| Formula | Symmetry | Case | Functional | Result | measured |
|---|---|---|---|---|---|
| ordered PbS0.2Se0.2Te0.6 | No. 107 | - | LDA | effective mass of electrons 0.14 m0 | - |
| HgZn2Sn | No. 216 | - | r²SCAN+D3(BJ) | mean Fermi velocity ⟨vF⟩ 11.86 10⁵ m/s | - |
| ordered Hg0.25Zn0.75S | No. 115 | -1.2% biaxial strain in the (001) plane | r2SCAN | average volume per atom 20.8 Å³/atom | - |
| L12 TiPd3 | - | - | optB88-vdW | mean Fermi velocity ⟨vF⟩ 2.600 10⁵ m/s | - |
| Si2N2O | Cmc21 | +1% uniaxial strain along [100] | PBE | effective mass of electrons 0.45 m0 | - |
| fluorite-type SiO2 | Fm-3m | - | non-SCC DFTB (tight binding) | total energy with respect to the C2221 structure 1589 meV atom⁻¹ | - |
| Pt3TeSe5 | P3m1 | +0.8% biaxial strain in the (0001) plane | rev-vdW-DF2 | strain energy 1.417 meV atom⁻¹; ⟨σ∥⟩ (tension positive) 1.290 GPa | - |
| TaNb3C4 | C2/m | at 4.5 GPa | PBE | average volume per atom 11.2 Å³/atom | - |
| CaCu5-type LaNi5 | P6/mmm | - | MACE-MPA-0 (machine-learned potential) | average volume per atom 14.4 Å³/atom | volume = 14.42 Å³/atom (diffraction) |
| ZrNbO4 | No. 115 | - | PBE | E_form -2.82 eV/atom | - |
| KBaI3 | No. 127 | - | PW91 | lowest ω_opt(Γ) (< 0 if imaginary) -37.24 cm-1 | - |
| zirconium nitride bromide (ZrNBr) | - | 2D form | LDA | electron affinity 4.80 eV | - |
| CrTaS4 | No. 65 | +0.75% uniaxial strain along [010] | PBE | total magnetic moment per atom 0.45 μB/atom | - |
| ZrSi5N8 | No. 6 | - | GFN1-xTB (tight binding) | compression modulus 153 GPa | - |
| potassium chromium disulfide (KCrS2) | No. 166 | -3.6% biaxial strain in the (0001) plane, other dimensions held | r2SCAN | total magnetic moment per atom 0.75 μB/atom | - |
| Mo2TiS6 | No. 12 | - | LDA | E_form -1.27 eV/atom | - |